Computed values

- GeTiO4 (Cmmm): GW (G0W0@PBE) calculated band gap 2.6 eV
- Al2NCl (P3m1), at 4 GPa: rVV10 cell volume per atom 17 Å³ per atom
- calcite-type ScBO3, keeping the InBO3 lattice: r2SCAN meta-GGA lowest optical phonon frequency at Γ (imaginary shown as negative) 201.7 1/cm
- NiAl2B6 (R-3m): DFT (PBE) cell volume per atom 8 Å³ per atom
- Zr3Ge3N8 (C2), -1% biaxial strain in the (100) plane: DFT (PBEsol) calculated band gap 1.5 eV
- Ba2SnTiO6 (P4/mmm), uniaxial strain ε = +1% along [100]: DFT (PBEsol) calculated band gap 1.8 eV
- Ca3BAsO3 (P63/mmc): DFT (PBE) formation energy per atom -2.4 eV atom⁻¹
- HfMn6Sn4Ge2 (P6/mmm): PET-OMat-S (machine-learned potential) lowest optical phonon frequency at Γ (imaginary shown as negative) 49.86 1/cm
- V2NiS5, nanosheet: DFT (PBEsol) work function 5.7 eV
- BaPbTi2O6 (P4/mmm): DFT-LDA cell volume per atom 12 Å³ per atom
- alpha-LiH2N (I-4), -1.5% biaxial strain in the (110) plane: PET-MAD-S 1.6 (machine-learned potential) cell volume per atom 8 Å³ per atom [lab value: unstrained LiH2N (I-4): volume 8.15 Å³/atom (diffraction)]
- Nb3Mo2CN4 (Amm2), -0.75% biaxial strain in the (001) plane: SevenNet-0 (machine-learned potential) ΔE vs. the undeformed cell 2.277 meV per atom, direction-averaged in-plane stress σip (positive for tension) -4.520 GPa